First-principles data

We ran r2SCAN on TiCu2Ga [F-43m] and found that its electron-phonon coupling parameter is 0.416 and its mean free path le of conduction electrons at room temperature is 5.144 nm.
When MoP₂ [Cmc2₁, No. 36] (+6.75% shear strain between [001] and [010]) is calculated with r2SCAN (remark: doubtful), the electron-phonon coupling parameter is 0.180 and the mean free path le of conduction electrons at room temperature is 15.26 nm.
We ran PBEsol on NbTa₃Si₂ [Fmm2, No. 42] (on the lattice of HfTa3Si2) and found that its electron-phonon coupling parameter is 0.406 and its mean free path le of conduction electrons at room temperature is 4.376 nm.
We ran r2SCAN on YAg₂Al [Fm3̄m, No. 225] and found that its electron-phonon coupling parameter is 0.544 and its mean free path le of conduction electrons at room temperature is 6.221 nm.
We ran PBEsol on Ba₂InAl₃ [Cm, No. 8] (remark: doubtful) and found that its electron-phonon coupling parameter is 0.147 and its mean free path le of conduction electrons at room temperature is 18.92 nm.
When bcc Ta (+6.75% shear strain between [110] and [001]) is calculated with r2SCAN, the electron-phonon coupling parameter is 1.219 and the mean free path le of conduction electrons at room temperature is 2.880 nm. In the lab, unstrained Ta (Im-3m) shows an electron–phonon coupling constant of 0.69 (empirical, from tunnelling, Tc and specific heat).
When ZrTaSi2 [Pmc21] is calculated with PBEsol, the electron-phonon coupling parameter is 0.445 and the mean free path le of conduction electrons at room temperature is 5.704 nm.
We ran r2SCAN on PtAl₃ [P2₁/m, No. 11] and found that its electron-phonon coupling parameter is 0.549 and its mean free path le of conduction electrons at room temperature is 7.624 nm.
When MgYAu2 [Fm-3m] is calculated with PBEsol (remark: doubtful: two programs disagree under PBEsol), the electron-phonon coupling parameter is 0.613.
We ran r2SCAN on ScNb2B4 [Immm] and found that its electron-phonon coupling parameter is 0.234 and its mean free path le of conduction electrons at room temperature is 15.44 nm.
We ran r2SCAN on orthorhombic OsB₂ [Pmmn, No. 59] (-1% biaxial strain in the (001) plane) and found that its electron-phonon coupling parameter is 0.452 and its mean free path le of conduction electrons at room temperature is 7.615 nm. When unstrained OsB2 (Pmmn) is measured, the electron–phonon coupling constant is 0.5 (by McMillan's formula, inverted McMillan formula).
We ran r2SCAN on VW3CN3 [Pmm2] and found that its electron-phonon coupling parameter is 0.531 and its mean free path le of conduction electrons at room temperature is 5.522 nm.
When TiNiAl₄ [Amm2, No. 38] is calculated with r2SCAN, the electron-phonon coupling parameter is 0.330 and the mean free path le of conduction electrons at room temperature is 6.748 nm.
When NbWSi [Fmmm, No. 69] (on the lattice of HfWSi) is calculated with r2SCAN, the electron-phonon coupling parameter is 0.948 and the mean free path le of conduction electrons at room temperature is 2.005 nm.
When Ba₂In₃Sn [Cm, No. 8] (on the lattice of Sr2In3Sn) is calculated with PBEsol, the electron-phonon coupling parameter is 0.533 and the mean free path le of conduction electrons at room temperature is 4.329 nm.
We ran r2SCAN on Ti₃V [Cmcm, No. 63] (remark: doubtful) and found that its electron-phonon coupling parameter is 1.003 and its mean free path le of conduction electrons at room temperature is 1.202 nm.
We ran r2SCAN on TaVMo2 [Cmmm] and found that its electron-phonon coupling parameter is 0.422 and its mean free path le of conduction electrons at room temperature is 8.976 nm.
When Zr₂MoPd [Fm3̄m, No. 225] is calculated with r2SCAN, the electron-phonon coupling parameter is 0.124 and the mean free path le of conduction electrons at room temperature is 16.41 nm.
We ran r2SCAN on Ca₂AlSi [Amm2, No. 38] and found that its electron-phonon coupling parameter is 0.196 and its mean free path le of conduction electrons at room temperature is 10.45 nm.
When TaNb₆Pd [Pm3̄, No. 200] is calculated with r2SCAN (remark: doubtful), the electron-phonon coupling parameter is 1.968 and the mean free path le of conduction electrons at room temperature is 0.808 nm.
We ran r2SCAN on W5Mo3 [Im-3m] (on the lattice of Ta5Mo3) and found that its electron-phonon coupling parameter is 0.350 and its mean free path le of conduction electrons at room temperature is 12.43 nm.
When WMoIrPt [Pmmm, No. 47] is calculated with r2SCAN, the electron-phonon coupling parameter is 0.465 and the mean free path le of conduction electrons at room temperature is 8.746 nm.
When NbWSbP [Imm2, No. 44] is calculated with r2SCAN, the electron-phonon coupling parameter is 0.362 and the mean free path le of conduction electrons at room temperature is 7.008 nm.
We ran PBEsol on Ti₂Pd₃ [C2/m, No. 12] and found that its electron-phonon coupling parameter is 0.461 and its mean free path le of conduction electrons at room temperature is 2.898 nm.